Computed values

Formula  Symmetry  Theory  Remark  Result  experiment
strontium chromium oxide (SrCrO4)  Cmcm  r²SCAN shifted to the HSE06 gap  -  long-wavelength refractive index 1.96; optical permittivity ε_opt 3.86; index of refraction at 589 nm 2.03; Δn (long-wavelength limit) 0.082; birefringence (λ = 589 nm) 0.093; Abbe value 19  SrCrO4 (P21/c): refractive index 2.01
KCd2AcF8  I-4m2  r²SCAN shifted to the HSE06 gap  -  long-wavelength refractive index 1.54; optical permittivity ε_opt 2.37; index of refraction at 589 nm 1.55; Δn (long-wavelength limit) 0.004; birefringence (λ = 589 nm) 0.004; Abbe value 79  -
GeS  R3m  r²SCAN+rVV10 shifted to the HSE06 gap  -  long-wavelength refractive index 4.31; optical permittivity ε_opt 18.5; index of refraction at 589 nm 4.85; Δn (long-wavelength limit) 0.047; birefringence (λ = 589 nm) 0.845; photon energy at which the direct absorption coefficient reaches 1 μm⁻¹ 0.77 eV  GeS (Pnma): refractive index 3.5 (single crystal, 298 K, zero-frequency limit, electronic part only), electronic permittivity 14.8 (along c)
calcium lutetium niobium oxide (Ca2LuNbO6)  P2_1/c  r²SCAN shifted to the HSE06 gap  -  long-wavelength refractive index 2.03; optical permittivity ε_opt 4.11; index of refraction at 589 nm 2.07; Δn (long-wavelength limit) 0.019; birefringence (λ = 589 nm) 0.021; Abbe value 32  -
BiINa2O6  P2_1/c  r²SCAN shifted to the HSE06 gap+SOC  -  long-wavelength refractive index 2.12; optical permittivity ε_opt 4.51; index of refraction at 589 nm 2.24; Δn (long-wavelength limit) 0.022; birefringence (λ = 589 nm) 0.028; Abbe value 11  -
BaNiRuO6  C2  r²SCAN+U shifted to the HSE06 gap  -  long-wavelength refractive index 2.84; optical permittivity ε_opt 8.05; index of refraction at 589 nm 3.38; Δn (long-wavelength limit) 0.506; birefringence (λ = 589 nm) 1.036; photon energy at which the direct absorption coefficient reaches 1 μm⁻¹ 1.34 eV  -
Ba2O6PoTh  R-3  r²SCAN shifted to the HSE06 gap+SOC  -  long-wavelength refractive index 2.19; optical permittivity ε_opt 4.81; index of refraction at 589 nm 2.30; Δn (long-wavelength limit) 0.032; birefringence (λ = 589 nm) 0.025; Abbe value 12  -
Ho2CuB8O16  Pbam  r²SCAN shifted to the HSE06 gap  -  long-wavelength refractive index 1.66; optical permittivity ε_opt 2.76; index of refraction at 589 nm 1.67; Δn (long-wavelength limit) 0.071; birefringence (λ = 589 nm) 0.076; Abbe value 82  -
Pb2NdAl3O8  Pn-3m  r²SCAN shifted to the HSE06 gap  4f levels left out  long-wavelength refractive index 1.89; optical permittivity ε_opt 3.59; index of refraction at 589 nm 1.94; Abbe value 28; photon energy at which the direct absorption coefficient reaches 1 μm⁻¹ 4.45 eV; computed energy difference ΔE (absorption onset minus band gap) 0.38 eV  -
C16H12N8S2  P-1  r²SCAN+rVV10 shifted to the HSE06 gap  -  long-wavelength refractive index 1.99; optical permittivity ε_opt 3.96; index of refraction at 589 nm 2.15; Δn (long-wavelength limit) 0.415; birefringence (λ = 589 nm) 0.674; photon energy at which the direct absorption coefficient reaches 1 μm⁻¹ 2.82 eV  -
niobium iridium selenide (NbIrSe4)  Cm  r²SCAN+rVV10 shifted to the HSE06 gap  -  long-wavelength refractive index 3.85; optical permittivity ε_opt 14.8; index of refraction at 589 nm 4.08; Δn (long-wavelength limit) 0.987; birefringence (λ = 589 nm) 0.554; photon energy at which the direct absorption coefficient reaches 1 μm⁻¹ 0.83 eV  -
NiO4Se  Cmcm  r²SCAN+U shifted to the HSE06 gap  -  long-wavelength refractive index 1.87; optical permittivity ε_opt 3.49; index of refraction at 589 nm 1.90; Δn (long-wavelength limit) 0.038; birefringence (λ = 589 nm) 0.037; Abbe value 39  -
cesium titanium selenide (CsTiSe2)  C2/c  r²SCAN+rVV10 shifted to the HSE06 gap  -  long-wavelength refractive index 2.18; optical permittivity ε_opt 4.75; index of refraction at 589 nm 2.34; Δn (long-wavelength limit) 0.406; birefringence (λ = 589 nm) 0.558; photon energy at which the direct absorption coefficient reaches 1 μm⁻¹ 2.04 eV  -
C17H16ClN2O2P  P-1  r²SCAN+rVV10 shifted to the HSE06 gap  -  long-wavelength refractive index 1.77; optical permittivity ε_opt 3.14; index of refraction at 589 nm 1.82; Δn (long-wavelength limit) 0.241; birefringence (λ = 589 nm) 0.267; Abbe value 21  -
magnesium arsenide (MgAs4)  P4_12_12  r²SCAN shifted to the HSE06 gap  -  long-wavelength refractive index 3.33; optical permittivity ε_opt 11.1; index of refraction at 589 nm 4.02; Δn (long-wavelength limit) 0.160; birefringence (λ = 589 nm) 0.112; photon energy at which the direct absorption coefficient reaches 1 μm⁻¹ 1.63 eV  -
C12H14Br2I4N2Pb  P21/c  r²SCAN shifted to the HSE06 gap+SOC  -  long-wavelength refractive index 2.04; optical permittivity ε_opt 4.17; index of refraction at 589 nm 2.24; Δn (long-wavelength limit) 0.212; birefringence (λ = 589 nm) 0.182; photon energy at which the direct absorption coefficient reaches 1 μm⁻¹ 2.11 eV  -
cesium lithium chromium iodide (Cs2LiCrI6)  P-3m1  r²SCAN+U+rVV10 shifted to the HSE06 gap  -  long-wavelength refractive index 2.08; optical permittivity ε_opt 4.34; index of refraction at 589 nm 2.36; Δn (long-wavelength limit) 0.037; birefringence (λ = 589 nm) 0.147; photon energy at which the direct absorption coefficient reaches 1 μm⁻¹ 2.25 eV  -
lithium lead zirconium fluoride (Li2PbZrF8)  I-4  r²SCAN shifted to the HSE06 gap  -  long-wavelength refractive index 1.61; optical permittivity ε_opt 2.59; index of refraction at 589 nm 1.62; Δn (long-wavelength limit) 0.014; birefringence (λ = 589 nm) 0.014; Abbe value 56  -
HfIn2O8Te  Cmmm  r²SCAN shifted to the HSE06 gap  -  long-wavelength refractive index 1.97; optical permittivity ε_opt 3.87; index of refraction at 589 nm 2.01; Δn (long-wavelength limit) 0.121; birefringence (λ = 589 nm) 0.122; Abbe value 29  -
PtC10N2H10Cl4  C2/m  r²SCAN+rVV10 shifted to the HSE06 gap  -  long-wavelength refractive index 1.95; optical permittivity ε_opt 3.78; index of refraction at 589 nm 2.07; Δn (long-wavelength limit) 0.432; birefringence (λ = 589 nm) 0.487; photon energy at which the direct absorption coefficient reaches 1 μm⁻¹ 2.05 eV  -
barium strontium aluminum phosphide (Ba2SrAl2P4)  C2/m  r²SCAN+rVV10 shifted to the HSE06 gap  -  long-wavelength refractive index 2.86; optical permittivity ε_opt 8.18; index of refraction at 589 nm 3.24; Δn (long-wavelength limit) 0.100; birefringence (λ = 589 nm) 0.302; photon energy at which the direct absorption coefficient reaches 1 μm⁻¹ 1.29 eV  -
Li3AuSe2  Ibam  r²SCAN shifted to the HSE06 gap  -  long-wavelength refractive index 2.36; optical permittivity ε_opt 5.59; index of refraction at 589 nm 2.51; Δn (long-wavelength limit) 0.106; birefringence (λ = 589 nm) 0.107; Abbe value 12  -
O24P6Ta3W  R3  r²SCAN+U shifted to the HSE06 gap  -  long-wavelength refractive index 1.84; optical permittivity ε_opt 3.39; index of refraction at 589 nm 1.76; Δn (long-wavelength limit) 0.004; birefringence (λ = 589 nm) 0.016; photon energy at which the direct absorption coefficient reaches 1 μm⁻¹ 1.53 eV  -
cesium sodium samarium chloride (Cs2NaSmCl6)  Fm-3m  r²SCAN+rVV10 shifted to the HSE06 gap  4f levels left out  long-wavelength refractive index 1.67; optical permittivity ε_opt 2.81; index of refraction at 589 nm 1.70; Abbe value 44; photon energy at which the direct absorption coefficient reaches 1 μm⁻¹ 6.56 eV; computed energy difference ΔE (absorption onset minus band gap) 0.16 eV  -
Ge2HfLi2Rh2Zr  P-4m2  r²SCAN shifted to the HSE06 gap  -  long-wavelength refractive index 3.92; optical permittivity ε_opt 15.4; index of refraction at 589 nm 4.75; Δn (long-wavelength limit) 0.002; birefringence (λ = 589 nm) 0.001; photon energy at which the direct absorption coefficient reaches 1 μm⁻¹ 2.46 eV  -
rubidium lead yttrium chloride (RbPbYCl6)  P-31c  r²SCAN+rVV10 shifted to the HSE06 gap  -  long-wavelength refractive index 1.74; optical permittivity ε_opt 3.03; index of refraction at 589 nm 1.78; Δn (long-wavelength limit) 0.046; birefringence (λ = 589 nm) 0.052; Abbe value 29  -
rubidium lead zinc chloride (Rb2PbZnCl6)  R-3  r²SCAN shifted to the HSE06 gap+SOC  -  long-wavelength refractive index 1.87; optical permittivity ε_opt 3.49; index of refraction at 589 nm 1.93; Δn (long-wavelength limit) 0.027; birefringence (λ = 589 nm) 0.031; Abbe value 19  -
SrGaAlSe4  P4/nbm  r²SCAN+rVV10 shifted to the HSE06 gap  -  long-wavelength refractive index 2.37; optical permittivity ε_opt 5.60; index of refraction at 589 nm 2.49; Δn (long-wavelength limit) 0.159; birefringence (λ = 589 nm) 0.194; Abbe value 14  -
sodium bismuth indium sulfide (Na2BiInS4)  P2/m  r²SCAN shifted to the HSE06 gap+SOC  -  long-wavelength refractive index 2.69; optical permittivity ε_opt 7.24; index of refraction at 589 nm 3.04; Δn (long-wavelength limit) 0.231; birefringence (λ = 589 nm) 0.381; photon energy at which the direct absorption coefficient reaches 1 μm⁻¹ 2.37 eV  -
ordered W0.25Mo0.75Se2  P-6m2  r²SCAN shifted to the HSE06 gap+SOC  -  long-wavelength refractive index 3.56; optical permittivity ε_opt 12.7; index of refraction at 589 nm 4.35; Δn (long-wavelength limit) 0.744; birefringence (λ = 589 nm) 1.389; photon energy at which the direct absorption coefficient reaches 1 μm⁻¹ 1.70 eV  -
Zn3MnFe8O16  P-4m2  r²SCAN+U shifted to the HSE06 gap  -  long-wavelength refractive index 2.21; optical permittivity ε_opt 4.89; index of refraction at 589 nm 2.36; Δn (long-wavelength limit) 0.012; birefringence (λ = 589 nm) 0.020; photon energy at which the direct absorption coefficient reaches 1 μm⁻¹ 2.69 eV  -
HORb  P2_1/m  r²SCAN shifted to the HSE06 gap  -  long-wavelength refractive index 1.53; optical permittivity ε_opt 2.35; index of refraction at 589 nm 1.55; Δn (long-wavelength limit) 0.011; birefringence (λ = 589 nm) 0.009; Abbe value 51  -